crystal  symmetry  case  functional  remark  result  measured
HfRhAs  F-43m  on the lattice of TiRhAs  LDA+SOC  -  calculated minimum direct band gap 0.943 eV  -
CsLiPdF6  P312  -  WC  -  calculated minimum direct band gap 2.320 eV  -
BaCaBiTaO₆  R3  -  AM05  -  calculated minimum direct band gap 2.987 eV  -
chalcopyrite zinc silicon nitride  -  +1% biaxial strain in the (001) plane  HSE06  -  calculated minimum direct band gap 4.714 eV  -
Ba3SiO5  I4/mcm  -  HSE06  -  calculated minimum direct band gap 5.039 eV  -
ZrO2  P42/nmc  +1% biaxial strain in the (100) plane  GW (G0W0@PBEsol)  -  calculated minimum direct band gap 5.763 eV  ZrO2 (tetragonal, P42/nmc): smallest direct gap 5.87 eV (film, nanostructure, 5 nm layers in Al2O3 nanolaminate, Al2O3 absorption subtracted, optical transmission and reflection)
In₂AlP₂As  P3m1  +1% biaxial strain in the (0001) plane  N12  -  calculated minimum direct band gap 1.182 eV  -
Cd₃Zn₄Se₇  R3m  +1% biaxial strain in the (0001) plane  HSE06  -  calculated minimum direct band gap 1.724 eV; energy relative to the unstrained structure 1.619 meV atom⁻¹; average in-plane stress (tensile positive) 1.002 GPa  -
IrSnSe  P21/c  -  HSE12  -  calculated minimum direct band gap 1.615 eV  -
CaBi₂HfO₆  R3  -3.6% biaxial strain in the (0001) plane, other dimensions held  HSE06  -  calculated minimum direct band gap 4.350 eV; average in-plane stress (tensile positive) -9.498 GPa  -
BeZnGe₂P₂As₂  P1  -  HSE06  -  calculated minimum direct band gap 1.829 eV  -
FrLiHgTeSe  C2221  -  PBEsol  -  calculated minimum direct band gap 0.720 eV  -
PbMgSnSe₃  Imm2  -  AM05  -  calculated minimum direct band gap 0.972 eV  -
neon  Pm-3n  -  RS-DDH  -  calculated minimum direct band gap 20.87 eV  Ne (Fm-3m): band gap 21.7 eV (exciton series limit in absorption and reflection)
scandium sesquisulfide  Immm  on the lattice of Sc2Se3  HSE06  -  calculated minimum direct band gap 2.839 eV  unstrained Sc2S3 (Fddd): band gap 2.8 eV
InAl₄Sb₅  I-4m2  -2.4% biaxial strain in the (001) plane, other dimensions held  HSE03  -  calculated minimum direct band gap 1.494 eV  -
C₂FNO  P-1  -  TASK  -  calculated minimum direct band gap 5.157 eV  -
gallium(II) oxide  Imm2  +1% uniaxial strain along [010]  HSE06  -  calculated minimum direct band gap 2.815 eV  -
Rb₂Na₂SeTe  P4mm  on the lattice of K2Na2SeTe  RS-DDH  -  calculated minimum direct band gap 3.709 eV  -
GeSi₉  R3m  -  HSE06  -  calculated minimum direct band gap 2.082 eV; directionally averaged hole effective mass (harmonic mean) 0.213 m_0  -
Cs₄AuAgAs₂  C2/m  -  r2SCAN  -  calculated minimum direct band gap 1.251 eV  -
ScTaN₂O  Pmc2₁  on the lattice of YTaN2O  r2SCAN  -  calculated minimum direct band gap 2.086 eV  -
MoS2  R3m  on the lattice of MoSe2  HSE06  -  calculated minimum direct band gap 1.662 eV  -
SrCaMgPAs  Cmc2₁  at 0.5 GPa  r2SCAN  -  calculated minimum direct band gap 1.697 eV  -
CsLiSnBr4Cl2  C2  -1% biaxial strain in the (001) plane  DD-RSH-CAM  -  calculated minimum direct band gap 5.408 eV  -
ZnAl₂SnN₄  I-4  on the lattice of ZnGa2SnN4  HSE06  -  calculated minimum direct band gap 2.770 eV  -
AuBiO₂  C2/m  -  revPBE0  -  calculated minimum direct band gap 3.519 eV  -
GaAl5SbAs5  P3m1  -3% biaxial strain in the (0001) plane  WC  doubtful: the gap is so narrow that the bands may be crossed or inverted  calculated minimum direct band gap 0.273 eV  -
Mg₃ZnO₄  P3m1  -  HSE06  -  calculated minimum direct band gap 3.850 eV  -
Sr2GeO4  P21/m  at 4 GPa  evGW0@r2SCAN  -  calculated minimum direct band gap 6.484 eV  -
Be₂Zn₃Se₅  R3m  -  PBEsol  -  calculated minimum direct band gap 1.872 eV  -
Ga₅AlPAs₅  P3m1  -  HISS+SOC  -  calculated minimum direct band gap 1.689 eV  -